Zr5HfN6 in C2/m, No. 12 by GGA-PBEsol → lattice constant a 16.70 Å, lattice constant b 3.211 Å, lattice constant c 5.565 Å, density 8.479 g/cm³, mean distance to the nearest neighbour 2.257 Å, β of the conventional cell 109.4 °
Fe3Pd in P-3m1 by GGA-PBEsol → density of states within about 0.4 eV of the Fermi level 1.248 states/eV per atom, spin polarisation near the Fermi level -56.64 %, largest spin moment on one atom 2.857 μB
GaYN2 in P3m1, No. 156 by GGA-PBE (remark: without LO-TO splitting) → highest zone-center phonon frequency 611 cm⁻¹
TaRb3O8 in I-42m, No. 121, on the lattice of Cs3TaO8 by HSE06@PBE → computed band gap 5.31 eV
monoclinic ZrLi2O3 in C2/c, No. 15, -1% biaxial strain in the (001) plane by GGA-PBE → energy relative to the unstrained cell 1.431 meV/atom, mean in-plane stress, positive in tension -2.176 GPa
ZrAl2CaO6 in R32, No. 155 by rigid-ion Morse (force field) (remark: without LO-TO splitting) → highest zone-center phonon frequency 931 cm⁻¹
ordered Al1.5Ga1.5N2P in Amm2, No. 38 by PBE+D3(BJ) (remark: doubtful: the cells may differ in a second way, such as a distortion that only some of them made, so their differences needn't come from the stated change) → formation energy -0.31 eV per atom
SnZrSr2O6 in Pmm2, No. 25 by rigid-ion Morse (force field) (remark: doubtful) → lowest optical phonon at the zone centre (negative if imaginary) 81.03 cm⁻¹
PbCaHf2O6 in P4/mmm by GGA-PBEsol → mean electron effective mass 0.62 electron masses
NiPtFe in Imm2, No. 44 by MACE-MPA-0 (machine-learned potential) → volume 13.1 Å³ per atom
Al2NP in P3m1, No. 156, +2% biaxial strain in the (0001) plane by r²SCAN → lattice constant a 3.532 Å, lattice constant c 5.699 Å, density 2.668 g/cm³, mean distance to the nearest neighbour 2.034 Å, shortest distance from N to its first shell of neighbours 1.891 Å, longest distance from N to its first shell of neighbours 2.093 Å
InGaSeTe in Cm, -0.75% biaxial strain in the (100) plane by RPBE+D3 → computed smallest direct gap 0.368 eV
BiS2 in C2/m, No. 12, +0.8% uniaxial strain along [100] by GGA-PBEsol → longest distance from S to its first shell of neighbours 2.820 Å, mean transverse strain -0.284 %
CsH2PO4 in P2_1/m, No. 11, +1.12% shear strain between [001] and [010] by SevenNet-0 (machine-learned potential) → energy relative to the unstrained cell -1.407 meV/atom, shear stress -0.158 GPa
TlSe in F-43m by PET-OMat-S (machine-learned potential) → volume 38.3 Å³ per atom [expt.: TlSe (I4/mcm): volume = 28.02 Å³/atom (diffraction)]
AsTe3 in R3m, No. 160 by GGA-PBEsol → density of states within about 0.2 eV of the Fermi level 0.596 states/eV per atom